## VPt4S3Se7 [Cm]
HSE06+D3(BJ) results
net magnetic moment μ: 0.1 μB/atom

## BaSrGa₂Al₂ [P4mm, #99]
r2SCAN meta-GGA results
unit-cell parameter a: 4.445 Å
c-axis lattice parameter: 8.040 Å

## Sc2Ni3Sn2 [R3m], neutral Sc vacancy (13-fold site), 28-atom cell
DFT (PBEsol) results
density of states within about 0.4 eV of the Fermi energy: 0.700 states/eV per atom

## Ag₅InSn [P4/mmm, #123]
HSE12 results
density of states within about 0.4 eV of the Fermi energy: 0.311 states/eV per atom

## Hf₂Co₄Ga₃ [C2/m, #12], (010) face, film 6.4 angstroms in thickness
DFT (PBEsol) results
density of states within about 0.2 eV of the Fermi energy: 0.837 states/eV per atom
spin polarisation near the Fermi level: -2.57 %

## MoPt2-type WPt₂, Pb(W), site fraction 1/9
r2SCAN meta-GGA results
energy of substitution: 2.1 eV

## Mg2ZnO3 [P-3m1], neutral Zn vacancy, 24-atom cell
mBJ results
cell spin magnetic moment: 2 μB
highest spin moment of any atom: 0.268 μB

## Hf₂Zr₂S₅Se₃ [P3m1, #156], P(S) (site 5 of 5), site fraction 1/15
r2SCAN+D3(BJ)-ATM results
remark: doubtful: the cell isn't fully relaxed
energy of substitution: 3.0 eV

## Y₂PtSi [Amm2, #38]
DFT (PBEsol) results
theoretical band gap: 0.0 eV

## Ba₂NiO₄ [I4/mmm, #139], (001) face, film 6.4 angstroms in thickness
r2SCAN meta-GGA results
surface energy γ: 0.3 J/m2

## HfPd₃ [R3̄m, #166]
PET-MAD-S 1.6 (machine-learned potential) results
V/N: 16 A^3/atom
experiment: HfPd3 (P63/mmc): volume = 15.57 Å³/atom (diffraction)

## RbTe [Pbam, #55], neutral Teᵢ, 32-atom cell, Te-rich growth conditions
DFT (PBEsol) results
E_f: 0.8 eV